Calculated properties

We ran PET-OMat-S (machine-learned potential) on alpha-HgNa(001) surface (t_film = 5.3 Å) and found that its γ_surf is 0.24 J/m^2. We ran r2SCAN+rVV10 on P substituting for Ge (next to 2 Ge and 2 Sn) in SnGe (space group Pm) (25% P) and found that its DOS near EF (about ±0.4 eV) is 0.174 states/eV per atom. When a Sn atom occupying a Ga lattice site in GaIn2Te3 (space group P-3m1) (substitution level 1/4) is calculated with rSCAN, the DOS near EF (about ±0.4 eV) is 0.424 states/eV per atom. When a Ba atom occupying a K lattice site in KO3Cl phase II (space group R3m) (substitution level 1/7) is calculated with PBE (remark: doubtful: it includes the strain energy of another functional's geometry), the substitution energy is 0.23 eV. As measured, CdTe (P63mc) has a band gap of 1.47 eV (film, UV-Vis absorption). When hexagonal CdTe(10-10) surface (t_film = 4.0 Å) is calculated with HSE06@PBE, the theoretical band gap is 2.37 eV. We ran LAK on AlSc2N3 (space group P-3m1) and found that its theoretical band gap is 1.04 eV. When TaSiAs (space group P4/nmm) is calculated with PBEsol, the DOS near EF (about ±0.4 eV) is 0.240 states/eV per atom. We ran PBEsol on a Mn atom occupying a Ti lattice site (site 2 of 3) in Al8WTi3 (space group Amm2) (substitution level 1/9) and found that its a-axis lattice constant is 7.867 Å, its unit-cell parameter b is 3.881 Å, its lattice parameter c is 11.96 Å, its ⟨dNN⟩ (dopant site, 12-fold coordination) is 2.766 Å and its lattice volume change on a per-atom basis is -0.793 %. We ran PBE on AlGaInN3 (space group P3m1) (remark: doubtful) and found that its ε(0) is 11.9. We ran PBEsol on a (010)-oriented film of TiGe2 (approx. thickness 11 Å, Si instead of the outermost Ge) and found that its workfunction is 4.66 eV. We ran PET-MAD-S 1.6 (machine-learned potential) on a S atom occupying a P lattice site (site 2 of 2) in B5P3As2 (space group Imm2) (substitution level 1/9) and found that its substitution energy is 0.64 eV. We ran TPSS on VTiHfWO8 (space group P2) and found that its net magnetic moment μ is 0.24 μB per atom. When a Fe atom occupying a Mo lattice site in 3R-MoTe2 (8.33% Fe-doped) is calculated with rev-vdW-DF2, the net spin magnetic moment per cell is 1.999 μ_B and the max. atomic spin moment ms is 1.427 μ_B. When a (10-10)-oriented film of CuSn (thickness ≈ 7 Å) is calculated with PBEsol, the a-axis lattice constant is 4.115 Å, the unit-cell parameter b is 4.991 Å, the mean nearest-neighbour (NN) spacing is 2.546 Å and the thickness t measured between outermost atomic centres is 5.441 Å. When Ni2YB2C(100) surface (space group I4/mmm) (t_film = 5.3 Å) is calculated with RPBE, the DOS near EF (about ±0.2 eV) is 0.532 states/eV per atom. When a sheet of 1T-SnSe2 (space group P-3m1) (2 layers) is calculated with r2SCAN, the electron band mass is 0.31 m0. When an Al atom occupying a Si lattice site (site 3 of 3) in ordered Zr0.25Ti0.75Si (space group Cmc2_1) (substitution level 1/16) is calculated with AM05, the DOS near EF (about ±0.4 eV) is 0.425 states/eV per atom. When NbW6 (space group Fmmm) is calculated with PET-OMAD-S (machine-learned potential), the atomic volume is 15.9 Å³/atom. When a Ni atom occupying a Rh lattice site in RhZr2 (space group I4/mcm) (substitution level 1/8) is calculated with r2SCAN, the DOS near EF (about ±0.4 eV) is 1.189 states/eV per atom. When ordered AgIn0.5Ga0.5Te2 (space group I-4) is calculated with LDA, the G_VRH is 17.61 GPa, the E_VRH is 47.46 GPa, the mixing enthalpy with respect to I-42d AgInTe2 and I-42d AgGaTe2 is 1.780 meV/atom, the Poisson's ratio (Voigt–Reuss–Hill average) is 0.348, the longitudinal wave speed cL in a polycrystal is 3.488 km s⁻¹ and the polycrystalline shear wave velocity is 1.684 km s⁻¹. When Ga2AlAs3(11-20) surface (space group P3m1) (t_film = 6.0 Å) is calculated with PET-OMat-S (machine-learned potential), the γ_surf is 0.64 J/m^2. We ran SCAN on a 2D sheet of ordered GeTe0.25S0.75 and found that its VBM depth below vacuum is 4.61 eV. We ran PBEsol on NbTa2Te6(010) surface (space group C2/m) (t_film = 5.4 Å) and found that its workfunction is 5.12 eV. We ran PBE on ordered In0.5Ga0.25Al0.25P(11-20) surface (space group P3m1) (t_film = 6.1 Å) and found that its mean nearest-neighbour (NN) spacing is 2.425 Å, its z_max − z_min of the slab's atomic positions is 4.695 Å and its shortest interatomic distance is 2.317 Å. When the (11-20) surface of CoAl2 (space group P-3m1) (4.1 Å film) is calculated with BLYP, the DOS near EF (about ±0.2 eV) is 0.958 states/eV per atom, the spin polarisation of the electronic states near the Fermi level is -44.53 % and the max. atomic spin moment ms is 1.401 μ_B. We ran WC on In2Al4PAs5 (space group Pm) and found that its harmonic mean of the directional hole effective masses is 0.187 m0. Measurements on CdF2 (Fm-3m) find an ionisation energy of 11.7 eV (photoemission threshold, UPS). When the (111) surface of fluorite CdF2 (space group Fm-3m) (19.0 Å film) is calculated with r2SCAN, the VBM depth below vacuum is 8.59 eV. We ran PBEsol on ordered VSe0.5S0.5(100) surface (space group Pmmn) (t_film = 6.4 Å) and found that its γ_surf is 1.12 J/m^2. When a neutral C vacancy (site 1 of 2) in Pb4C3Ge (space group P-4m2) (32-atom cell, from the pure elements) is calculated with r2SCAN, the E_f is -2.94 eV. We ran PBE+D3(BJ) on ordered MoS1.25Te0.5Se0.25 (space group Pm) and found that its ρ is 6.327 g cm⁻³, its mean nearest-neighbour (NN) spacing is 2.462 Å, its a-axis lattice constant is 5.596 Å, its unit-cell parameter b is 3.247 Å, its lattice parameter c is 12.69 Å and its β angle of the conventional unit cell is 91.40 deg. When ordered Mg0.5Cd0.5S0.5Te0.25Se0.25 (space group Cmm2) is calculated with PET-OMAD-S (machine-learned potential), the mixing enthalpy with respect to Pmm2 MgCdSSe and Pmm2 MgCdSTe is 5.629 meV/atom. When GdLiSe2 (space group R-3m) is calculated with PBEsol, the max. atomic spin moment ms is 6.773 μ_B.